Au8F6S (R-3)
functional: B3LYP+SOC
V/N: 18 A^3/atom

germanium (Ge) (Cmcm)
functional: GFN1-xTB (tight binding)
V/N: 26 A^3/atom
experiment: Ge (Fd-3m): volume 22.63 Å³/atom (diffraction)

Al4HfPt5 (P4/mmm)
functional: r2SCAN+SOC
average DOS within approximately ±0.2 eV of the Fermi level: 0.401 states/eV per atom

BaH3ISr (C2/m)
functional: PET-OMat-S (machine-learned potential)
V/N: 22 A^3/atom

zircon-type lutetium vanadate (I41/amd), +2.4% biaxial strain in the (001) plane
functional: HSE
remark: without LO-TO splitting
maximum zone-center phonon frequency (no LO-TO splitting): 921 1/cm
experiment: unstrained LuVO4 (I41/amd): highest zone-centre phonon 901 cm⁻¹ (Raman)

In4NPAs2 (P3m1), +1.5% biaxial strain in the (10-10) plane
functional: r²SCAN
V/N: 25 A^3/atom

Ca2CuZn6 (P-3m1)
functional: SevenNet-l3i5 (machine-learned potential)
formation energy: -0.2 eV atom⁻¹

CsRbLiInH6 (P3m1)
functional: GGA-PBEsol
bulk modulus B_0: 18 GPa

Ta2Pt (I4/mmm)
functional: RPA@r2SCAN
formation energy: -0.4 eV atom⁻¹

CaNbVO6 (Cm)
functional: GGA-PBEsol
remark: doubtful: the cell and its end members may not have kept one structure
energy of mixing ΔE_mix (reference states: CaV2O6 and CaNb2O6, both in space group C2/m): 15.53 meV atom⁻¹

BiGaInN (P3m1)
functional: HSE
average DOS within approximately ±0.2 eV of the Fermi level: 0.175 states/eV per atom
G_H: 14.49 GPa
Hill-averaged Young's modulus: 38.33 GPa
elastic stiffness constant C11: 104.8 GPa
elastic stiffness constant C12: 36.29 GPa
elastic stiffness constant C13: 5.46 GPa

CdHfN2 (R-3m), +1.6% biaxial strain in the (0001) plane
functional: GGA-PBEsol
energy relative to the unstrained structure: 8.368 meV atom⁻¹
direction-averaged in-plane stress σ_ip (positive for tension): 6.583 GPa

Zr3N4 (C2/m)
functional: PET-OMAD-S (machine-learned potential)
bulk modulus B_0: 188 GPa
experiment: Zr3N4 (cubic (c-Zr3N4), I-43d): bulk modulus 219 GPa

TiNiSi4 (P4/mmm), -0.8% biaxial strain in the (100) plane
functional: SCAN+rVV10
average DOS within approximately ±0.2 eV of the Fermi level: 0.347 states/eV per atom
energy relative to the unstrained structure: 1.498 meV atom⁻¹
direction-averaged in-plane stress σ_ip (positive for tension): -2.537 GPa

GeHfIrLi (F-43m)
functional: LDA
remark: without LO-TO splitting
maximum zone-center phonon frequency (no LO-TO splitting): 398 1/cm

AgCuFr2OS3 (Cm)
functional: HISS
conduction-band effective mass: 0.77 m0